DFT results

| crystal | space group | system | experiment | method | remark | result |
|---|---|---|---|---|---|---|
| HfMoTe$_{4}$ | Pm, no. 6 | using the WMoTe$_{4}$ cell parameters | - | rVV10 | - | N(E) within ~0.4 eV of E$_{F}$ 0.399 states/eV per atom |
| AgSbCl$_{4}$ | C2/m, no. 12 | (100) biaxial strain, ε = +1% | - | PBE+D3(BJ) | doubtful | electron effective mass m* 0.80 m₀ |
| In$_{3}$Ga$_{2}$P$_{5}$ | I$\bar{4}$m2, no. 119 | uniaxial strain ε = -2.4% along [100] | - | LDA | - | electron effective mass m* 0.08 m₀ |
| Ca$_{3}$In | Fm$\bar{3}$m, no. 225 | (001) biaxial strain, ε = -2% | - | r2SCAN | - | mean atomic volume 32 Å3/atom |
| In$_{4}$N$_{3}$P | P$\bar{4}$3m, no. 215 | - | - | PBE0 | doubtful: the run may have ended in a false, metastable or unconverged electronic or spin state | computed bandgap energy 0.0 eV |
| Pb$_{2}$OFCl | Cmme, no. 67 | (001) biaxial strain, ε = +2.4% | - | PBE | - | E$_{strain}$ 4.638 meV per atom; avg. in-plane stress (+ = tension) 1.449 GPa |
| Ba$_{2}$ZrTiO$_{6}$ | P4/mmm, no. 123 | at 10 GPa | - | PBE | - | mean atomic volume 13 Å3/atom |
| SnSi6Ge7 | R3 | -1.6% biaxial strain in the (0001) plane | - | PET-OMat-S (machine-learned potential) | - | mean atomic volume 22 Å3/atom |
| Hg2GeSe4 | I-4 | +1.5% biaxial strain in the (100) plane | unstrained Hg2GeSe4 (I-4): volume 25.87 Å³/atom (150 K, diffraction) | r2SCAN | - | mean atomic volume 28 Å3/atom |
| ScBN$_{2}$ | P3m1, no. 156 | - | - | HSE03 | - | computed bandgap energy 3.0 eV |
| rocksalt PbSe | Fm$\bar{3}$m, no. 225 | (110) plane strained biaxially by +1.6%, remaining dimensions unchanged | unstrained PbSe (cubic, Fm-3m): band gap 0.28 eV (direct) | PBEsol | - | computed bandgap energy 0.2 eV |
| Ba$_{3}$Ti$_{2}$ZrO$_{9}$ | Cmmm, no. 65 | (001) biaxial strain, ε = -1.6% | - | rigid-ion Morse (force field) | - | mean atomic volume 13 Å3/atom |
| IrNi$_{7}$Ge$_{2}$Si$_{6}$ | Pm, no. 6 | (001) biaxial strain, ε = +1% | - | MACE-MPA-0 (machine-learned potential) | - | mean atomic volume 13 Å3/atom |
| FeB-type TiSi | - | - | - | PBE | - | N(E) within ~0.4 eV of E$_{F}$ 0.399 states/eV per atom |
| CaBe3O4 | P-62c | - | - | PBE | - | mean atomic volume 10 Å3/atom |
| TaNbCo$_{4}$ | P$\bar{6}$m2, no. 187 | (0001) biaxial strain, ε = +1.6% | - | PBE | - | magnetization M 0.4 μ_B/atom |
| Pt$_{3}$Ni$_{2}$Ge$_{2}$Si$_{3}$ | Cmmm, no. 65 | at 16 GPa | - | PBE+D3(BJ) | - | mean atomic volume 13 Å3/atom |
| HfMo$_{5}$N$_{6}$ | P$\bar{3}$1m, no. 162 | - | - | PBE | - | computed bandgap energy 0.0 eV |
| ZrSe$_{2}$ | - | 2D sheet, uniaxial Δa/a$_{0}$ = +2.4% at fixed transverse dimensions, with a the shortest lattice vector | - | PBEsol | - | mean nearest-neighbour (NN) spacing 2.672 Å; vertical height h between the lowest and highest atoms 3.116 Å; shortest Zr–neighbor distance in the first coordination shell 2.672 Å; longest center-to-vertex distance in the Zr coordination polyhedron 2.689 Å |
| HfSiC$_{2}$ | P6$_{3}$mc, no. 186 | - | - | PW91 | - | electron effective mass m* 0.31 m₀ |
| GeBi$_{4}$Te$_{7}$ | P$\bar{3}$m1, no. 164 | uniaxial strain ε = -1.5% along [0001] | unstrained GeBi4Te7 (P-3m1): band gap 0.21 eV (powder, temperature dependence of resistivity in the intrinsic region) | rev-vdW-DF2 | - | computed lowest direct bandgap 0.363 eV |
| CoAuSi$_{4}$ | R$\bar{3}$m, no. 166 | (10$\bar{1}$0) biaxial strain, ε = -0.8% | - | PBE | - | mean atomic volume 15 Å3/atom |
| TiAgAl | P3m1, no. 156 | using the TiCuAl cell parameters | - | HSE03 | - | computed bandgap energy 0.0 eV |
| RuBC | P$\bar{6}$m2, no. 187 | - | - | RPBE | not the ground state | N(E) within ~0.2 eV of E$_{F}$ 0.690 states/eV per atom; Fermi velocity averaged over the Fermi surface 4.020 10⁵ m/s; DOS spin polarization near E$_{F}$ -8.38 %; largest atomic spin magnetic moment 0.867 μB |